gaseous RuOI2 (name: diiodooxoruthenium) was studied in ωB97X-D3(BJ) (remark: a ground state's spin is unsure), where its R_Ru–O equals 1.590 Å, its center-to-ligand Ru-I separation equals 2.492 Å, its θ_I-Ru-I equals 112 ° and its θ(I–Ru–O) equals 124 °.
Within transition-state theory on HSE06-D3(BJ)//r²SCAN+rVV10, the reaction PCl3 → PCl2* + Cl* (opening one of the surface's Si-Si bonds) on H-passivated Si(100)-2×1 with each dimer atom bonded to one H (10 Pa gas pressure, 1.18 nm² cell) (remark: r2SCAN+rVV10 missed its lab check on sticking probabilities; with estimated vibrations) is found to have a log10 of the site-normalised net rate (s⁻¹) at 150 °C, parallel reactions not considered of -13.0, a log10 of the site-normalised net rate (s⁻¹) at 250 °C, parallel reactions not considered of -10.5, a log10 of the site-normalised net rate (s⁻¹) at 350 °C, parallel reactions not considered of -8.8 and a log10 of the site-normalised net rate (s⁻¹) at 450 °C, parallel reactions not considered of -7.6.
Within r²SCAN, the point defect W_{Al} in cubic AlNi (Pm-3m, no. 221) (rich conditions defined by equilibrium with the elemental solids or by vacancy formation energies falling to zero, other intermetallic or compound phases disregarded) (remark: not checked against measurements) is found to have a dissolution energy of W from bulk W (Ni-rich) of 1.14 eV and a dissolution energy of W from bulk W (Al-rich) of 2.20 eV.
gaseous ScCl2(SMe) (name: dichloro(methanethiolato)scandium) was studied in r²SCAN-D4//ωB97X-D3(BJ) (remark: not checked against measurements), where its vertical IP equals 9.42 eV, its ionization energy (adiabatic) equals 8.77 eV, its electron affinity (vertical) equals 1.32 eV, its EA_ad equals 1.54 eV and its anion vertical detachment energy equals 1.75 eV.
the reaction Ru(EtCp)* → Ru* + (EtCp)* on Ru(10-11) was studied in harmonic transition-state theory on RPBE//rev-vdW-DF2 (remark: an earlier saddle may be higher; only an estimate, as no saddle converged), where its log10 of the forward rate coefficient in s⁻¹ at 200 °C equals -1.4, its log10 of the forward rate coefficient in s⁻¹ at 300 °C equals 1.1, its log10 of the forward rate coefficient in s⁻¹ at 400 °C equals 2.8 and its log10 of the reverse rate constant in s⁻¹ at 300 °C, per site at unit coverages equals 6.5.
Within LAK ΔSCF on r²SCAN geometries, an In atom (with a share of the trapped electrons; neighbours O at 2.15, 2.16, 2.23, 2.27 and 2.30 Å; nearest metal In at 2.96 Å; 4.3 Å from the defect) at interstitial H (charge -1; as a hydroxyl; nearest metals In at 2.7 Å, In at 2.8 Å, In at 2.8 Å, Ga at 2.9 Å and Zn at 3.3 Å) in amorphous mixed oxide of indium, gallium and zinc in the atomic proportions 3:1:2 (remark: not checked against measurements; a learned potential made the glass; it may ionize in a larger cell; metals trap two of the electrons, and in HSE06 such forms are almost never as stable as charge +1; without the cell's charged background, about 0.2 eV higher per unit of positive charge) is found to have an In 3d chemical shift in binding energy, referenced to the average of all In sites in the defect-free film of -0.95 eV.
Within B2GP-PLYP-D3(BJ)//ωB97X-D3(BJ), electron attachment to an isolated AlH2(NiPr2) molecule with dissociation into neutral AlH2 and the NiPr2⁻ anion (remark: not checked against measurements) is found to have a thermodynamic energy threshold E_thr at 0 K of 3.26 eV.
Within binary-encounter-Bethe (BEB) theory on Hartree-Fock orbitals with an ωB97M-V threshold, gaseous SiFBr2 (name: dibromofluorosilyl radical) (remark: not checked against measurements) is found to have a peak value of the total electron ionisation cross-section Q_ion of 10.9 Å² and an electron ionization (EI) cross-section peak energy of 68 eV.
Within DD-PBE0, a single H2O inserted into amorphous In-Ga-Zn oxide (1:1:4 cation ratio) as an intact molecule or an OH pair (at a site beside a void where it rests at charge 0 as two hydroxyls, with O bonded to In at 2.12 Å, In at 2.23 Å, and O bonded to Zn at 1.97 Å, In at 2.20 Å, Zn at 2.43 Å) (remark: a learned potential made the glass; not checked against measurements, and a related check on crystals missed; one site in one model; includes a lasting rearrangement of the glass) is found to have a reaction energy for dissociation of the molecule into two hydroxyls of -0.61 eV.
a single Cu adatom at an Ta-substituted B-type step of Cu(111), with every second edge atom replaced by Ta was studied in r²SCAN+rVV10 (remark: this method missed its lab check on metal adatoms; the added element's arrangement is assumed; one such structure, met by chance), where its ΔE_ads relative to the free atom, after incorporation into or rearrangement of the surface equals -4.161 eV.
Off-center substitutional P at the Ti site in orthorhombic SiTi (Pnma, no. 62) was studied in RPBE + defect scattering theory (remark: not checked against measurements; only the initial slope, as a whole at.% may add far less), where its Δρ_0,avg/c in the dilute limit equals 41.6 μΩ cm per at.%.
Within RPBE//r²SCAN+rVV10, initially bare amorphous InGaZnO4, after replacing 3.4 O per nm² by 2 F each (1.16 nm² cell) (remark: a rebuilt layer, which a real surface needn't reach; one patch of a glass that a learned potential made) is found to have a vacuum level shift relative to the unmodified surface, referenced to the electrostatic potential deep in the slab of 0.82 eV.
Within PBE0-D3(BJ), gaseous PMe2(CF3) is found to have a dipole moment of the molecule, μ of 2.69 D, a HOMO eigenvalue of -7.35 eV, a calculated HOMO–LUMO gap of 7.06 eV, an E_ZPE of 236.9 kJ/mol, a standard entropy S° at 298 K of 374 J/(mol K) and a harmonic frequency of the mode with the highest IR intensity of 1185 cm-1.
Y in place of Hf paired with a vacancy of O at the 180° domain wall on (100) in polar orthorhombic (Pca21) HfO2 (with the tetragonal pattern kept and the polar layers in register, charge +1, defect at (0.5, 0, 0.5) and (0.25, -0.25, 0.25) of the non-polar parent's cell, 3-fold O site, one defect per 51 Å² of wall) was studied in PBEsol on r²SCAN+rVV10 geometries (remark: not checked against measurements; uncorrected for its images' field, which can attract the wall), where its absolute difference in defect energy between the two domains equals 0.226 eV.
The Vac_{O}-Vac_{O} associate in zircon-type HfO4Si (charge -3, spin 1/2, about C1 symmetry, nucleus: Hf with 6 O at 2.19 to 2.68 Å and 1 Hf at 3.06 Å, with the most spin) was studied in PBEsol on HSE06 geometries (remark: hardly checked against measurements for such a metal; the orbital term is left out, and may be large; the isotropic part lacks core polarization), where its isotropic component of the ¹⁷⁷Hf hyperfine tensor equals -22.8 MHz and its ¹⁷⁷Hf dipolar HFC A_dip (A∥ = A_iso + 2A_dip) equals -9.78 MHz.
the wet-etch step in which aqueous OH⁻ and N(CH3)4⁺ together break the Si-O bond of the SiO2 model Si(OH)3-OSiH3 (1 M pre-complexed etchant, +3 explicit H2O, associative route) was studied in ωB97M-V/SMD//B3LYP-D4 (remark: this method missed its lab check), where its contribution of the gas-phase electronic energy to Δ‡G at T = 25 °C equals 30.1 kJ/mol, its continuum solvation contribution to ΔG‡ at 25 °C equals 17.0 kJ/mol, its zero-point component ΔE_ZPE of the Gibbs activation energy at 25 °C equals -0.5 kJ/mol, its thermal enthalpy correction to ΔG‡ (excluding ZPE) at 25 °C equals -3.4 kJ/mol and its −TΔS‡ at 25 °C equals 9.3 kJ/mol.
the gas-phase reaction BH2(NHtBu) → BH + tBuNH2 was studied in transition-state theory on PBE0-D3(BJ) (remark: not checked against measurements; the saddle lies below the separated products), where its base-10 logarithm of the high-pressure limiting rate constant (in s⁻¹) at 200 °C equals -39.4, its base-10 logarithm of the high-pressure limiting rate constant (in s⁻¹) at 300 °C equals -29.4 and its base-10 logarithm of the high-pressure limiting rate constant (in s⁻¹) at 400 °C equals -22.3.
The P_{Si}-H_{i} associate in sinoite (N2OSi2) (charge -1, spin 1/2, about C1 symmetry, nucleus: P with 1 O at 1.63 Å and 1 N at 1.76 Å, part of the defect and with the most spin) was studied in PBEsol on HSE06 geometries (remark: this charge is never the stable one), where its net unpaired spin inside the atomic Voronoi polyhedron equals 0.634 electrons.
the gas-phase oxidative addition Ir(acac)(cod) + H2O → IrH(acac)(cod)(OH) (acac: acetylacetonate, cod: 1,5-cyclooctadiene) was studied in ωB97X-D3(BJ), where its change in entropy from reactants to products at 298 K and 1 bar equals -152.5 J/(mol K) and its change in zero-point energy on reaction equals 9.2 kJ/mol.
MoO2Cl2 adsorbed on a full inhibitor layer of acetylacetone (enol) (bound by Hacac + NH2* → C5H7O2* + NH3; 3.4 per nm²) on a-Si3N4 surface bearing 4.3 NH2 groups and 4.3 NH groups per nm² (1.16 nm² supercell) was studied in rev-vdW-DF2//r²SCAN+rVV10 (remark: not checked against measurements; one patch of a glass that a learned potential made; the slab has a lower form), where its molecular adsorption energy, E(surface + molecule) − E(surface) − E(molecule) equals -0.84 eV.
orthorhombic Ca2Ge3Li (Pnnm, no. 58) (cell edges c, a, b in order of increasing length) was studied in r²SCAN, where its lattice parameter a equals 10.707 Å, its unit-cell edge length b equals 11.354 Å and its length of lattice vector c equals 4.407 Å. As measured, it has a = 10.73, b = 11.38, c = 4.43 Å (diffraction, on the paper's own axes).
Within DD-PBE0 on HSE06 geometries, the Vac_{Si}-H_{i} associate in α-quartz O2Si (P3221, no. 154) (charge +1, spin 1, about C1 symmetry, nucleus: Si with 4 O at 1.61 to 1.62 Å, 3.29 Å from the atom with the most spin) (remark: the isotropic part lacks core polarization) is found to have an isotropic hyperfine constant a(²⁹Si) of 0.04 MHz and a ²⁹Si dipolar hyperfine coupling T (A∥ = a_iso + 2T) of -0.32 MHz.
the Si–Cl bond-breaking reaction of Si(OH)3-Cl with water in the aqueous phase (associative pathway in pure water, 3 extra explicit H2O) was studied in PBE0-D3(BJ)/SMD//B3LYP-D4 (remark: this method missed its lab check; the change with temperature is unreliable), where its log10 of the per-bond transition state theory rate in s⁻¹ at 80 °C in pure H2O equals 5.1 and its log10 of the per-bond transition state theory rate in s⁻¹ at 160 °C in pure H2O equals 5.0.
Within LAK + Boltzmann transport with a constant mean free path, hexagonal BPt2 (P63/mmc, no. 194) (r2SCAN lattice parameters and atomic positions) (remark: not checked against measurements; the lattice has imaginary phonons at 295 K in one or more functionals) is found to have a three-axis average of the transverse orbital MR at a field-mean free path product of 100 T nm of 0.91 %, a three-axis average of the transverse orbital MR at a field-mean free path product of 1000 T nm of 27 %, an orbital Δρ/ρ (B ∥ I, three-axis average, Bℓ = 100 T nm) of 0.36 % and an orbital Δρ/ρ (B ∥ I, three-axis average, Bℓ = 1000 T nm) of 8.7 %.
Within r²SCAN, wurtzite Al0.67Sc0.33N doped with 8.33% Ga on the cation sites ((0001) thin film, in-plane biaxial strain -2%, one Al28Sc16Ga4N48 quasirandom supercell, homogeneous ferroelectric switching along the path through the planar h-BN-like configuration) (remark: the same calculation in r2SCAN+rVV10 missed its lab check; real films switch at far lower fields) is found to have a forward intrinsic coercive field (maximum-slope estimate from the switching path) of 31.7 MV/cm and an intrinsic coercive field from the maximum slope of the switching path, backward of 31.9 MV/cm.
TaPtTe5 (Cmcm) (r2SCAN structure, axes a < b < c) was studied in r²SCAN + Boltzmann transport with a constant mean free path (remark: this method missed its lab check; without dispersion, so weakly bound layers or chains may lie too far apart; so anisotropic that a polycrystal's value can lie far from the mean; numerically unsure, as it hardly conducts in one direction), where its apparent carrier density 1/(e·abs(⟨R_H⟩)) at 295 K equals 0.271 ×10²² cm⁻³.
Within r²SCAN with semicore states, a Ga atom (bonded to 4 O at 1.83 to 1.89 Å) (the higher in coupling of 2 such) in amorphous mixed oxide of indium, gallium and zinc in the atomic proportions 1:1:2 (defect-free, melt-quenched sample 4) (remark: such values missed their lab check; a learned potential made the glass) is found to have a C_Q (e²qQ/h) of ⁷¹Ga of 15.3 MHz.
Within r²SCAN, AlN in the NaCl (B1) structure containing 25% magnesium and 25% silicon on the metal sites (fully relaxed Al24Mg12Si12N48 supercell, one special quasi-random structure) (remark: the same calculation in r2SCAN+rVV10 missed its lab check) is found to have an energy above the wurtzite phase of 378.4 meV per formula unit.
Within rev-vdW-DF2//r²SCAN+rVV10, the reaction Zr* + F* + SiCl4(g) → ZrCl* + SiFCl3(g) at the added Zr atom (originally bonded to 6 F) on β-ZrF4(100) with one additional formula unit of ZrF4 (1.54 nm² surface cell) (remark: not checked against measurements) is found to have an energy of reaction for ligand uptake of -0.19 eV.
gaseous CuH (name: copper monohydride) was studied in binary-encounter-Bethe (BEB) theory on Hartree-Fock orbitals with an ωB97M-V threshold (remark: not checked against measurements; Hartree-Fock's electronic state may differ from DFT's), where its peak value of the total electron ionisation cross-section Q_ion equals 3.83 Å² and its electron ionization (EI) cross-section peak energy equals 102 eV.
a single Cu adatom on Co(0001) under 1.5% of biaxial compression was studied in r²SCAN+rVV10 (remark: this method missed its lab check on metal adatoms), where its E_ads (vs. isolated atom, negative = bound) equals -3.374 eV.
Within ωB97M-V//ωB97X-D3(BJ), gaseous SiHMe (name: hydrido(methyl)silicon) is found to have a contribution of silicon 3p atomic orbitals to the molecular orbital that loses an electron on vertical ionization of 53 %, a contribution of silicon 3s atomic orbitals to the molecular orbital that loses an electron on vertical ionization of 24 %, a contribution of hydrogen 1s atomic orbitals to the molecular orbital that loses an electron on vertical ionization of 11 %, a contribution of carbon 2p atomic orbitals to the molecular orbital that loses an electron on vertical ionization of 8 % and a root-mean-square (RMS) radius of the orbital from which the electron is removed in vertical ionization of 1.6 Å.